First-principles data

## YFeNiPt3 (P-6m2)
r2SCAN results
magnetic moment: 0.6 μB/atom

## L10 NiCu (P4/mmm)
PBEsol results
volume: 11 Å³/atom

## ordered MoS1.5Se0.5 (P-6m2), Nb atom occupying a Mo lattice site (site 1 of 3), 1 out of 12
MACE-MPA-0+D3(BJ) (machine-learned potential) results
substitution energy: -0.4 eV

## PdAs2 (I4/mmm), atomically thin sheet, 1-layer
rev-vdW-DF2 results
work function: 4.6 eV

## Ba2TiSnO6 (Fm-3m)
PBEsol results
volume: 13 Å³/atom

## PbCl2-type BaI2, (0 1 0) surface plane, thickness t = 10.9 Å
HSE06@PBE results
calculated band gap: 5.1 eV

## NiCu2 (Fm-3m), (111) surface, 15.9 Å film
vdW-DF-cx results
work function: 5.2 eV

## HfZrTiN3 (P3m1)
PBE results
lattice constant a: 3.168 Å
lattice constant c: 7.711 Å

## Pb6S5Se (P-3m1)
PET-OMat-S (machine-learned potential) results
elastic constant C44: 40.35 GPa
Poisson's ratio (Hill average): 0.272
longitudinal speed of sound in a polycrystal: 3.323 km/s
transverse speed of sound in a polycrystal: 1.859 km/s
elastic Debye temperature: 204.0 K

## WSiC2 (P3m1)
PET-OMat-S (machine-learned potential) results
bulk modulus: 216 GPa

## CuPt-ordered InGaP2 (R3m)
WC results
calculated widest gap near the Fermi level: 0.533 eV
calculated gap between filled and empty levels: 0.533 eV
experimental value: band gap 1.85 eV (CuPt-ordered, 298 K, ordered alloy, smallest gap observed)

## hcp Tc, (10-10) surface plane, thickness t = 4.7 Å
MACE-MPA-0 (machine-learned potential) results
surface energy: 2.6 J/m2

## LaPd2Ga3 (P6/mmm), neutral Pd on the Ga site, supercell of 36 atoms
PBEsol results
density of states within about 0.4 eV of the Fermi level: 0.468 states/eV per atom

## HfZrCN (R3m), S atom occupying a C lattice site, 1 out of 7
LDA results
density of states within about 0.4 eV of the Fermi level: 0.240 states/eV per atom

## CoCu5S8 (R-3m)
TPSS results
remark: doubtful: it includes the strain energy of another functional's geometry
energy of mixing from Co3S4 and Cu3S4 in the Fd-3m structure: -38.02 meV/atom

## MoSTe (R3m), sheet, 1 layer
WC results
remark: doubtful
ionization potential: 5.9 eV

## Ga2TeSe (P-3m1), sheet, 1 layer
HSE06@PBE results
remark: doubtful
ionization potential: 5.8 eV

## CuAs2 (Pnnm), (1 0 0) surface plane, thickness t = 7.1 Å
PW91 results
density of states within about 0.2 eV of the Fermi level: 0.352 states/eV per atom

## ZrRuN2 (R-3m), (11-20) surface plane, thickness t = 9.9 Å
PBEsol results
remark: doubtful: it includes the strain energy of another functional's geometry
surface energy: 3.1 J/m2

## Na2AgIn3S6 (C2/m), (0 1 0) surface plane, thickness t = 11.3 Å
PBEsol results
electron affinity: 3.5 eV

## BaCa2PbO (P4/mmm), neutral missing Pb atom, supercell of 30 atoms
PBE results
mean outward shift of the defect site's first shell of neighbours: 0.007 Å
largest shift of a host atom: 0.414 Å

## InAuSb2 (P3m1)
PET-OMat-S (machine-learned potential) results
volume: 33 Å³/atom

## AgAl3 (C2/m), (100) surface, 14.3 Å film
PBE results
remark: doubtful: the k-mesh, or the interpolation on it, may be too coarse
density of states within about 0.2 eV of the Fermi level: 0.406 states/eV per atom

## BiSbO4 (Cmmm)
MACE-MPA-0+D3(BJ) (machine-learned potential) results
volume: 14 Å³/atom
experimental value: BiSbO4 (C2/c): volume 12.86 Å³/atom (293 K, diffraction)